Within r2SCAN meta-GGA, tetragonal OSe3Sr4 (P4/mmm, no. 123) is found to have a ΔH_f of -2.36 eV per atom.
Within PET-MAD-S 1.6 (machine-learned potential), rhombohedral C4HfWZr2 (R-3m, no. 166) is found to have a ΔH_f of -0.80 eV per atom.
hexagonal Bi2Hf3VZr3 (P-62m, no. 189) was studied in r2SCAN+SOC, where its ΔH_f equals -0.24 eV per atom.
orthorhombic Mg3STe2 (Imm2, no. 44) was studied in DFT (PBEsol), where its ΔH_f equals -0.99 eV per atom.
Within DFT (PBEsol), tetragonal PtW8 (I4/mmm, no. 139) is found to have a ΔH_f of 0.10 eV per atom.
FeCoAl2 (P4/mmm) was studied in SCAN+rVV10 (remark: doubtful), where its ΔH_f equals -0.54 eV per atom.
Within LAK, Ge2Bi2Te5 (P1) (P1 order with 61% unlike pairs) (remark: doubtful: it includes the strain energy of another functional's geometry) is found to have a ΔH_f of 0.00 eV per atom. In experiments on Ge2Bi2Te5 (P-3m1), the formation enthalpy is -210 kJ/mol (powder, 298 K, EMF of concentration cells).
Within r2SCAN+rVV10, Y2Mg3Si2 (C2/m) is found to have a ΔH_f of -0.50 eV per atom.